C20H14F4O4 (P-1): calculated and measured properties

Volume. Experiment gives 10.13 Å³/atom (203 K, diffraction) and 10.56 Å³/atom (203 K, diffraction). Calculations give 9.848 Å³/atom with rVV10, 9.867 Å³/atom with r2SCAN+D3(BJ), 10.27 Å³/atom with HSE06+D3(BJ) and 9.49 Å³/atom with r2SCAN+rVV10.